DFT results

With rev-vdW-DF2, we obtain for trigonal GST (uniaxial strain ∥ [112̄0]: +2%) a cell volume per atom of 30.4 Å3/atom. With revPBE, we obtain for a freestanding sheet of tungsten disulfide (WS₂) (biaxial in-plane strain ε = +1.5%) an electron affinity of 4.02 eV. Calculations on LiBr [Pm-3m] with DFT-LDA yield a cell volume per atom of 19.9 Å3/atom. Experimentally, LiBr (Fm-3m) has a volume of 20.81 Å³/atom (diffraction). With PET-OMat-S (machine-learned potential), we obtain for LiMgAs [P4/nmm] (remark: without LO-TO splitting) an ω_max(Γ) of 411 cm⁻¹. With DFT-LDA, we obtain for B1 aluminum nitride (using the TiN cell parameters) a Hill shear modulus of 153.1 GPa, a Young's modulus (Voigt–Reuss–Hill average) of 347.6 GPa, an elastic stiffness constant C11 of 238.2 GPa, an elastic stiffness constant C12 of 119.0 GPa and an elastic stiffness constant C44 of 282.2 GPa. Experimentally, unstrained AlN (P63mc) has a shear modulus of 128 GPa (isotropic average). Experimentally, unstrained AlN (hexagonal, P63mc) has a Young's modulus of 345 GPa. Calculations on RuCo₃Si₈ [Cmmm] (-2.25% (001) biaxial strain) with MACE-MPA-0 (machine-learned potential) yield an E_strain of 11.34 meV per atom and an avg. in-plane stress (+ = tension) of -6.297 GPa. Calculations on Ti₂VO₅ [Cmcm] with PBE+U yield a heat of formation of -3.17 eV/atom. With HSE06@PBE, we obtain for SnCO4 [C2/m] a computed E_gap of 3.23 eV.